Calculated properties

NaLi3Au4Br8 in R-3m, +2.4% biaxial strain in the (0001) plane, other dimensions held; r²SCANh; computed band gap 3.9 eV
La2Ru3CoZn4 in P-4m2; GGA-PBEsol (remark: without LO-TO splitting); highest optical phonon frequency at Γ 279 cm⁻¹
LaAlSe2 in Cm, P = 3 GPa; evGW0@r²SCAN; median ħω of optical transitions 5.209 eV
half-Heusler YNiSb, -0.8% (001) biaxial strain; LDA (remark: doubtful: the gap is so narrow that the bands may be inverted); conduction-band effective mass 0.74 m_e
orthorhombic Ti3Sn; HISS; electronic density of states near the Fermi level (within about 0.2 eV) 0.596 states/eV per atom
MgIn2GeN4 in Pmm2; BLYP (remark: doubtful: it includes the strain energy of another functional's geometry); formation energy from the elements 0.1 eV per atom
OsFeNi4 in Pmmm; MACE-MPA-0 (machine-learned potential); lowest optical-branch frequency at the BZ center (negative for an imaginary mode) 83.02 cm⁻¹
TaAu2 in Immm; r²SCAN; formation energy from the elements -0.1 eV per atom
ScAl3BN5 in R3m; mBJ; hole eff. mass (directional harmonic avg.) 0.773 m_e
NbPtTe4 in P2/m; r²SCAN+rVV10 (remark: doubtful: it includes the strain energy of another functional's geometry); formation energy from the elements -0.3 eV per atom
Sc2Pt6B in Fm-3m; v2-sregTM (remark: doubtful: the average over energy may be far from the value at the Fermi level itself, and can even change the other way); electronic density of states near the Fermi level (within about 0.2 eV) 0.698 states/eV per atom
InBi in P2/m, P2/m ordered phase, 42% dissimilar pairs; GGA-PBEsol; V/N 29 A^3/atom; vs expt.: InBi (P4/nmm): volume 29.88 Å³/atom (diffraction)